First-principles data

CdIn2Se2Te2 [C2] by SCAN+rVV10 → conduction-band effective mass 0.12 m_0
laitakarite (Bi4Se3) [R-3m], (0001)-plane biaxial strain: +3% by r2SCAN+D3(BJ) → a-axis length 4.396 angstrom, c-axis length 39.17 angstrom, density 8.151 g cm⁻³, average distance from each atom to its closest neighbor 2.973 angstrom, shortest Se–neighbor distance in the first coordination shell 2.912 angstrom, distance from selenium to the furthest atom in its first coordination sphere 3.106 angstrom [experimental value: unstrained Bi4Se3 (R-3m): a = 4.27, c = 39.9 Å (single crystal)]
VTiO3 [R3c] by r2SCAN+rVV10 (remark: not the ground state) → ΔEf -3.02 eV per atom
chalcopyrite copper aluminum selenide, uniaxial strain ε = +1.5% along [110] by DFT-LDA → lowest optical phonon frequency at Γ (imaginary shown as negative) 63.91 cm^-1
PdAuNi2Sn8 [I4/mmm] by TM → density of states within about 0.4 eV of the Fermi energy 0.419 states/eV per atom, PdNiSn4–AuNiSn4 mixing energy (P4/mmm endmembers as reference) 0.981 meV atom⁻¹
IrMo [P4/mmm] by AM05 → volume per atom 14.4 Å3/atom [experimental value: IrMo (Pmma): volume = 14.64 Å³/atom (diffraction)]
BiCa2Br [R-3m], uniaxial strain ε = +2% along [0001] by DFT (PBEsol) → strain energy 0.963 meV atom⁻¹, stress along the uniaxial loading direction (positive for tension) 0.496 GPa
Zr6CN5 [P-3m1], keeping the Ti6CN5 lattice by HSE06 hybrid DFT → calculated band gap Eg 0.00 eV